TaNbPdNi (P4mm) | LDA | atomic volume 14.7 Å³/atom
In3PTe2 (I4/mmm) | WC (remark: doubtful: it includes the strain energy of another functional's geometry) | heat of formation -0.18 eV per atom
SrYAgTe3 (Cmcm) | r²SCAN | heat of formation -1.43 eV per atom
ordered PbSe0.5Te0.5 (P4/nmm), (001) in-plane biaxial strain of +2.4%, no out-of-plane cell relaxation | GFN1-xTB (tight binding) | lowest ω_opt(Γ) (< 0 if imaginary) -117.9 cm-1
L12 PtPd3 (Pm-3m) | LDA (remark: without LO-TO splitting) | highest Γ-point phonon frequency 232 cm-1
HfZn5 (Cmmm) | GGA-PBEsol | heat of formation -0.13 eV per atom
SnVSe2Te2 (P3m1) | r2SCAN+rVV10 | total magnetic moment per atom 0.17 μB/atom
ZrVSe2Te2 (P2/m), lattice fixed to that of ZrHfSe2Te2 | HSE | theoretical band gap 0.00 eV
FrLuSe2 (R-3m), under biaxial strain of +1.6% in the (10-10) plane | GGA-PBEsol | strain energy per atom 3.997 meV/atom | average in-plane stress (σ_xx + σ_yy)/2 (tensile > 0) 1.277 GPa
MgAs2 (I4_122), lattice fixed to that of CdAs2 | WC | theoretical band gap 0.66 eV
L11 PtCu (R-3m) | N12 | atomic volume 13.5 Å³/atom
ordered Ba0.2Ca0.8O (C2/m) | r2SCAN+D4 | theoretical smallest direct gap 3.710 eV
K2TeO4 (I-42m) | SevenNet-0+D3(BJ) (machine-learned potential) | Voigt–Reuss–Hill shear modulus 3.31 GPa | Young's modulus E in the Hill approximation 9.39 GPa | elastic stiffness coefficient c11 28.95 GPa | elastic stiffness coefficient c12 17.83 GPa | elastic stiffness coefficient c13 16.49 GPa | elastic stiffness coefficient c33 19.32 GPa
Sr2AlAsO6 (Fm-3m) | GGA-PBEsol | static dielectric constant κ 18.4
wurtz-stannite MgCu2SiS4 | TASK | theoretical band gap 3.00 eV; vs experiment: band gap 3.2 eV (powder, UV/Vis/NIR diffuse reflectance)
CsGeTeS2 (P1) | GGA-PBEsol (remark: doubtful: two programs disagree under PBEsol) | m_e* 0.60 m₀
BaB2SiS6 (P1) | r²SCAN | m_e* 0.53 m₀
TiVGaAl (Pmmm) | MACE-MPA-0 (machine-learned potential) | Voigt–Reuss–Hill shear modulus 67.29 GPa | Young's modulus E in the Hill approximation 173.2 GPa | Voigt-Reuss-Hill Poisson ratio ν_VRH 0.287 | speed of sound (longitudinal, polycrystalline) 6.444 km/s | polycrystalline transverse sound velocity 3.523 km/s | Debye temperature Θ_D from the average sound velocity 474.6 K
rock-salt InTe | r²SCAN | density of states within about 0.2 eV of the Fermi energy 0.480 states/eV per atom | ⟨v_F⟩ 9.461 10⁵ m/s
Pd2Ni3Sn2 (R-3m) | MACE-MPA-0 (machine-learned potential) | heat of formation -0.25 eV per atom
In2GaSb3 (P3m1) | MVS | theoretical smallest direct gap 0.795 eV
ScInTeS5 (P1) | r²SCAN | polycrystalline transverse sound velocity 1.701 km/s | Debye temperature Θ_D from the average sound velocity 184.6 K
Ge6SiC (P3m1), under biaxial strain of +0.75% in the (0001) plane | LDA | theoretical band gap 0.00 eV
Hg2Zn4S3Se3 (P3m1), under uniaxial strain of -2% in the [0001] direction | GGA-PBEsol | atomic volume 22.6 Å³/atom
Mo3Cu (Pm-3n) | mBEEF (remark: doubtful: the average over energy may be far from the value at the Fermi level itself, and can even change the other way) | density of states within about 0.2 eV of the Fermi energy 0.696 states/eV per atom
NiAuIn2 (P-3m1) | r2SCAN+rVV10 | theoretical band gap 0.00 eV
ZnPSeS2 (P-1) | rVV10 (remark: doubtful) | m_h* (harmonic average over directions) 0.709 m₀
BaMgAu2V2O8 (P-3) | r2SCAN+D3(BJ)-ATM | heat of formation -2.16 eV per atom
BeCdZn4S2TeSe3 (P1) | r²SCAN | static dielectric constant κ 9.6
VRhSb (F-43m), P = 5 GPa | GGA-PBEsol | lowest ω_opt(Γ) (< 0 if imaginary) 213.6 cm-1
ZrVB4 (Immm), lattice fixed to that of TaVB4 | GGA-PBEsol | electrical resistivity at 300 K 7.2 μΩ·cm
ScW2Al4 (I4/mmm) | MS2 | atomic volume 16.3 Å³/atom